CoPtO<sub>4</sub> (I4<sub>1</sub>md), point defect Fe<sub>Co</sub>, 1 in every 4 substituted; HSE (remark: doubtful); substitution energy E<sub>sub</sub> -0.79 eV
Al6Ge5 (R-3c), Cl substituting for Al, 1 in 24; r²SCAN; a-axis lattice constant 11.51 angstrom; unit-cell parameter c 11.69 angstrom; mean dopant-site bond length (CN = 5) 2.911 angstrom; relative change in mean atomic volume 1.156 %
CrRu2 (C2/m); MACE-MPA-0 (machine-learned potential); ΔH<sub>f</sub> 0.04 eV/atom
(100)-oriented Cs<sub>2</sub>TcBr<sub>4</sub>I<sub>2</sub> surface (I4/mmm), 15.5 Å thick layer; r²SCAN; mean nearest-neighbour distance 2.843 angstrom; film thickness (nucleus to nucleus) 15.31 angstrom; min. internuclear distance 2.506 angstrom
(110)-oriented Ag<sub>3</sub>Al<sub>5</sub> surface (P4/mmm), 10.1 Å thick layer; r²SCAN; near-Fermi-level density of states (DOS, window half-width ≈ 0.2 eV) 0.354 states/eV per atom
Au<sub>8</sub>Sb, film with its surfaces parallel to the (110) planes, approximately 13 Å thick, with Pd on the outermost Au sites; HSE; near-Fermi-level density of states (DOS, window half-width ≈ 0.2 eV) 0.259 states/eV per atom
SrRuIr2Ga4 (R-3m), Au substituting for Ru, 1 in 4; GGA-PBEsol; near-Fermi-level density of states (DOS, window half-width ≈ 0.4 eV) 0.388 states/eV per atom
zirconium trisulfide (ZrS<sub>3</sub>) (P2<sub>1</sub>/m), point defect Ag<sub>Zr</sub>, 1 in every 8 substituted; r2SCAN+D3(BJ); computed max. energy gap near E<sub>F</sub> 0.559 eV; computed HOMO-LUMO energy gap ΔE<sub>HL</sub> 0.135 eV; vs observed: undoped ZrS3 (P21/m): band gap 2.0 eV (roughly, at an unstated temperature)
Pt<sub>8</sub>Ga (I4/mmm), point defect Ag<sub>Pt</sub> (next to 2 Ga and 10 Pt), 1 in every 24 substituted; r²SCAN; a-axis lattice constant 8.329 angstrom; unit-cell parameter c 3.937 angstrom; mean dopant-site bond length (CN = 12) 2.780 angstrom; relative change in mean atomic volume 0.343 %
CoNiAg14 (Cmmm); HSE; magnetization M 0.11 μ_B/atom
Ga<sub>4</sub>AlSb<sub>5</sub> (Cm), point defect Vac<sub>Ga</sub><sup>0</sup> (site 3 of 4), 30-atom simulation cell; GGA-PBEsol; average outward breathing displacement of the defect's nearest neighbours -0.341 angstrom; largest displacement of a host atom 0.406 angstrom
BaAg<sub>2</sub>In<sub>2</sub> (Cmme), point defect Zr<sub>Ba</sub>, 1 in every 6 substituted; GGA-PBEsol; near-Fermi-level density of states (DOS, window half-width ≈ 0.4 eV) 0.608 states/eV per atom
Au<sub>2</sub>ZnAt<sub>4</sub> (I-42m); PET-MAD-S 1.6 (machine-learned potential); average volume per atom 38.5 Å3/atom
Cu<sub>2</sub>InAlO<sub>4</sub> (Pmma), point defect Mg<sub>Cu</sub> (site 1 of 2), 1 in every 8 substituted; GGA-PBEsol; substitution energy E<sub>sub</sub> -1.22 eV
copper metasilicate (CuSiO<sub>3</sub>) (Pmma), point defect Zn<sub>Cu</sub>, 1 in every 8 substituted; r2SCAN+rVV10 (remark: not the ground state); total spin moment m<sub>s</sub> of the cell 7 Bohr magnetons; highest spin moment of any atom 0.724 Bohr magnetons
(11-20)-oriented Ti<sub>2</sub>CSb surface (P6<sub>3</sub>/mmc), 8.0 Å thick layer; LDA; workfunction 4.34 eV